[LDA+U] In2Mn2O7 (space group Fd-3m), spins alternating (001) planes: highest spin moment of any atom = 2.961 Bohr magnetons, energy relative to the FM-initialized state = 39.63 meV per Mn atom
[DFT-r2SCAN] hexagonal ScNbN₂I₂ (space group P6̄m2): DOS near EF (about ±0.2 eV) = 0.591 states/eV per atom
[DFT-PBEsol] scheelite-type silver pertechnetate (space group I4₁/a): hole effective mass (harmonic mean over directions) = 2.053 m_e
[MEAM (force field)] L10 PtFe (space group P4/mmm), at 3 GPa: atomic volume = 13.0 Å3/atom [experiment: PtFe (P4/mmm) at ambient pressure: volume 13.70 Å³/atom (diffraction)]
[DFT-PBEsol] trigonal GeSiO₄ (space group P312): energy relative to the ordered P63 structure = -0.570 meV per atom
[optB86b-vdW] tetragonal Pb₂ZrTiO₆ (PZT 50/50) (space group I4/m) (remark: doubtful: it includes the strain energy of another functional's geometry): ΔHf = -2.63 eV/atom
[DFT-PBEsol] orthorhombic SrSnS₃ (space group Pnma): electron band mass = 0.66 m_e
[AM05] rock-salt indium nitride (space group Fm3̄m): aggregate compressional wave velocity VP = 6.048 km/s, isotropic aggregate VS = 3.468 km/s, ΘD (elastic) = 492.9 K [experiment: InN (wurtzite, P63mc): Debye temperature 660 K (calorimetric, calorimetry)]
[PET-OMAD-S (machine-learned potential)] tetragonal ZrTaC₂ (space group P4/mmm): atomic volume = 11.7 Å3/atom
[DFT-PBEsol] monoclinic Pb₂SSeTe₂ (space group C2/m): DOS near EF (about ±0.4 eV) = 0.475 states/eV per atom
[DFT-PBE] hcp nickel: atomic volume = 10.9 Å3/atom [experiment: Ni (Fm-3m): volume 10.94 Å³/atom (diffraction)]
[DFT (LDA)] trigonal Cd₂ZnTe₃ (space group P3m1): calculated band gap = 0.51 eV